* LaBaSbO$_{4}$ (No. 107): r²SCAN heat of formation -2.61 eV atom⁻¹
* MgMnCl4 (P21212): r2SCAN+U heat of formation -1.87 eV atom⁻¹
* Al$_{6}$PtGd$_{2}$Si$_{4}$ (No. 166): r²SCAN heat of formation -0.57 eV atom⁻¹
* orthorhombic PtGe: GGA-PBE heat of formation -0.47 eV atom⁻¹; vs experimental value: formation enthalpy = -91 kJ/mol (by direct synthesis calorimetry)
* CuLuSe$_{2}$ (No. 10): r2SCAN+D4 heat of formation -1.35 eV atom⁻¹
* NbCu$_{2}$LiSe$_{4}$ (No. 82): r2SCAN+rVV10 heat of formation -0.65 eV atom⁻¹
* RhLaH$_{6}$ (No. 216): r²SCAN heat of formation -0.51 eV atom⁻¹
* MoVFeO$_{7}$ (No. 31): r2SCAN+U heat of formation -1.98 eV atom⁻¹
* Tl$_{5}$Na$_{3}$S$_{8}$ (No. 89): r²SCAN heat of formation -0.56 eV atom⁻¹
* SnSe (No. 186): r²SCAN heat of formation -0.38 eV atom⁻¹; vs experimental value: SnSe (SOL-B): formation enthalpy = -22.6 kcal/mol (298 K)
* Ba2PtAlSi2 (P-6m2): r²SCAN heat of formation -0.68 eV atom⁻¹
* CoCaF$_{6}$ (No. 225): r2SCAN+U heat of formation -2.68 eV atom⁻¹
* RuLaSb (No. 198): r²SCAN heat of formation -0.63 eV atom⁻¹
* Mo$_{13}$Ba$_{4}$O$_{14}$N$_{7}$ (No. 123): r²SCAN heat of formation -1.74 eV atom⁻¹
* grumiplucite (HgBi$_{2}$S$_{4}$): r2SCAN+rVV10 heat of formation -0.40 eV atom⁻¹
* BiB2O3F3 (P1): HSE heat of formation -2.46 eV atom⁻¹